r2SCAN run on Ba3Pd3Sr2 (space group Cm, No. 8) finished: volume = 42.2 Å³ per atom
r2SCAN+rVV10 run on Cl2DyErGe (space group P3m1, No. 156) finished: volume = 25.6 Å³ per atom
r2SCAN+U run on Cr2CuO8Pu (space group Cmmm, No. 65) finished: volume = 10.9 Å³ per atom
r2SCAN run on F3K (space group P212121, No. 19) finished: volume = 15.8 Å³ per atom
r2SCAN+rVV10 run on AsIF8 (space group C2/c) finished: volume = 15.5 Å³ per atom
r2SCAN run on Ag2F7Pd (space group C2/c, No. 15) finished: volume = 15.3 Å³ per atom
r2SCAN run on CdSrTl2 (space group Fm-3m, No. 225) finished: volume = 28.4 Å³ per atom
r2SCAN run on Ag2F8HfK (space group P-1, No. 2) finished: volume = 15.9 Å³ per atom
r2SCAN+rVV10 run on Cl6NaTlZr (space group P-31c, No. 163) finished: volume = 29.6 Å³ per atom
r2SCAN run on CaLa2NbO6 (space group R-3, No. 148) finished: volume = 14.2 Å³ per atom
r2SCAN run on O8Rb3Re2 (space group R-3m, No. 166) finished: volume = 18.9 Å³ per atom
r2SCAN run on Ag5Sc6 (space group Immm, No. 71) finished: volume = 21.0 Å³ per atom
r2SCAN run on Sc3Mn2RhSi3 (space group Amm2) finished: volume = 16.3 Å³ per atom
r2SCAN run on AsGe3La2Pd4 (space group P4mm, No. 99) finished: volume = 19.5 Å³ per atom
r2SCAN+rVV10 run on Ag4Cl2S (space group P21/m, No. 11) finished: volume = 21.8 Å³ per atom
r2SCAN run on Pt3Yb (space group Pm-3m, No. 221) finished: volume = 16.9 Å³ per atom [experimental value: volume 16.99 Å³/atom (diffraction)]
r2SCAN run on Ca2CoGe4Ir3 (space group P-4m2, No. 115) finished: volume = 17.6 Å³ per atom
r2SCAN+rVV10 run on Cs6HfS4 (space group P63mc, No. 186) finished: volume = 40.1 Å³ per atom
r2SCAN run on Ga3GeNi12 (space group P4/mmm, No. 123) finished: volume = 11.1 Å³ per atom
r2SCAN run on F6K3Pd (space group P21/c, No. 14) finished: volume = 17.1 Å³ per atom
r2SCAN run on NbMoN (space group P4/nmm) finished: volume = 12.4 Å³ per atom
r2SCAN run on Rb3La2InO6 (space group C2/m) finished: volume = 18.3 Å³ per atom
r2SCAN run on InLa14Zn (space group P4/mmm, No. 123) finished: volume = 34.6 Å³ per atom
r2SCAN+rVV10 run on SrTe8Zr4 (space group C2/m, No. 12) finished: volume = 34.2 Å³ per atom
r2SCAN run on LaScZn2 (space group Fm-3m, No. 225) finished: volume = 22.8 Å³ per atom
r2SCAN run on HfIn6Sc (space group P4/mmm, No. 123) finished: volume = 22.4 Å³ per atom
r2SCAN run on Co9Ga4La (space group I4/mcm, No. 140) finished: volume = 13.5 Å³ per atom
r2SCAN run on beta-lithium sodium sulfate (space group P31c, No. 159) finished: volume = 11.7 Å³ per atom [experimental value: volume 11.83 Å³/atom (296 K, diffraction)]
r2SCAN run on AlAu4Sc5 (space group P4/mmm, No. 123) finished: volume = 19.4 Å³ per atom
r2SCAN run on Zr2Au4Zn3 (space group C2/m) finished: volume = 17.5 Å³ per atom
r2SCAN run on Cs3Ag2F7 (space group I4/mmm) finished: volume = 19.2 Å³ per atom
r2SCAN+rVV10 run on CdUO2(TeO3)2 (space group C2/m) finished: volume = 15.3 Å³ per atom